{"compound": "In2SeS", "space_group": "#164", "system": "two-dimensional crystal, 1 ML", "method": "revPBE+D3(BJ)", "remark": "doubtful", "ionization potential (IP) [eV]": 6.02}
{"compound": "α-LiFeO2-type LiInO2(001) surface", "system": "4.8 Å thick layer", "method": "HSE06@PBE", "ionization potential (IP) [eV]": 6.53}
{"compound": "GaBAs2(11-20) surface", "space_group": "#160", "system": "3.7 Å thick layer", "method": "DFT (PBEsol)", "ionization potential (IP) [eV]": 5.52}
{"compound": "ScInO3(0001) surface", "space_group": "#148", "system": "9.6 Å thick layer", "method": "HSEsol", "ionization potential (IP) [eV]": 7.39}
{"compound": "HfZr2S6", "system": "two-dimensional crystal", "method": "PBE0@PBE", "ionization potential (IP) [eV]": 7.34}
{"compound": "SnS2(001) surface", "space_group": "#227", "system": "7.8 Å thick layer", "method": "DFT (PBEsol)", "ionization potential (IP) [eV]": 5.99, "experiment": "SnS2 (2H polytype, hexagonal layered, P-3m1): ionisation energy = 6.44 eV (single crystal, (001) face, 300 K, XPS valence band and secondary electron cut-off)"}
{"compound": "WSe2", "system": "neutral vacancy on the selenium sublattice (V_Se) in a sheet, 36-atom supercell", "method": "DFT (PBEsol)", "ionization potential (IP) [eV]": 5.17}
{"compound": "Cd2SSe(11-20) surface", "space_group": "#156", "system": "4.2 Å thick layer", "method": "DFT (PBEsol)", "ionization potential (IP) [eV]": 6.03}
{"compound": "zincblende SnGe(110) surface", "system": "8.8 Å layer with hydrogen surface passivation", "method": "DFT (PBEsol)", "ionization potential (IP) [eV]": 4.47}
{"compound": "Bi2InSbS2Te4", "system": "two-dimensional crystal", "method": "revPBE+D3(BJ)", "remark": "doubtful", "ionization potential (IP) [eV]": 5.16}
{"compound": "zinc-blende CdSe", "space_group": "F-43m", "system": "(110) surface, 8.6 Å film", "method": "HSE06 hybrid DFT", "ionization potential (IP) [eV]": 6.27, "experiment": "CdSe (phase not stated): ionisation energy = 6.62 eV (single crystal, (110) face, 1x1 surface)"}
{"compound": "Mo2SeTe3", "system": "two-dimensional crystal", "method": "DFT-LDA", "remark": "doubtful", "ionization potential (IP) [eV]": 4.71}
{"compound": "cubic BaCl2(110) surface", "space_group": "#225", "system": "12.9 Å thick layer", "method": "r2SCAN meta-GGA", "ionization potential (IP) [eV]": 6.43}
{"compound": "In4AlP4Sb(010) surface", "space_group": "#8", "system": "8.4 Å thick layer", "method": "DFT (PBE)", "ionization potential (IP) [eV]": 5.14}
{"compound": "NaLaO2(001) surface", "space_group": "#141", "system": "5.7 Å thick layer", "method": "DFT (PBEsol)", "ionization potential (IP) [eV]": 3.31}
{"compound": "SnSi2(100) surface", "space_group": "#119", "system": "6.1 Å layer with hydrogen surface passivation", "method": "PBE0@PBE", "ionization potential (IP) [eV]": 5.27}
{"compound": "ZrSSe", "space_group": "#156", "system": "two-dimensional crystal, 1 ML", "method": "PBE+D3(BJ)", "ionization potential (IP) [eV]": 5.80}
{"compound": "Si3N4", "system": "(0001) thin film, thickness ≈ 7 Å, As substituted for the outermost N", "method": "HSE06@PBE", "ionization potential (IP) [eV]": 5.85}
{"compound": "Li4PCl(11-20) surface", "space_group": "#166", "system": "4.2 Å thick layer", "method": "DFT (PBE)", "ionization potential (IP) [eV]": 3.84}
{"compound": "InGaAlAs3", "system": "(010) thin film, approximately 10 Å in thickness, {100}-oriented in the parent tetragonal frame, phosphorus in place of the outermost arsenic", "method": "HSE06@PBE", "ionization potential (IP) [eV]": 5.48}
{"compound": "CsI3(010) surface", "space_group": "#62", "system": "10.2 Å thick layer", "method": "HSE06 hybrid DFT", "ionization potential (IP) [eV]": 6.16}
{"compound": "WMoTeS3", "system": "sheet", "method": "DFT (PBE)", "remark": "doubtful", "ionization potential (IP) [eV]": 4.92}
{"compound": "AlBN2", "system": "(11-20) film, about 7 Å thick ({110} on the underlying cubic axes), with Sc for the outermost Al", "method": "DFT (PBEsol)", "ionization potential (IP) [eV]": 3.10}
{"compound": "Rh2O3", "space_group": "R-3c", "system": "(0001) surface, 14.0 Å film", "method": "DFT (PBEsol)", "ionization potential (IP) [eV]": 5.00}